Computed values

Crystal  Symmetry  Functional  Mean atomic volume [Å³/atom]  experimental value
LuLiRb2Cl6  Fm-3m, no. 225  r²SCAN+rVV10  26.2  -
NbMn3Li4S8  R-3m, no. 166  r2SCAN  16.9  -
Mg2IrZn6  P42/mnm  r2SCAN  14.7  -
Al7Cu2Ce2La  R-3m, no. 166  r2SCAN  19.5  -
KH4C2PO6  P2_1, no. 4  r2SCAN  10.9  volume = 10.80 Å³/atom (90 K, diffraction)
RuZr5Sb3  P6_3/mcm, no. 193  r2SCAN  21.3  -
ZnCuPdY  R3m, no. 160  r2SCAN  18.1  -
KMnF3  I4/mcm  r²SCAN+U  14.7  KMnF3 (Pm-3m): volume = 14.65 Å³/atom (293 K, diffraction)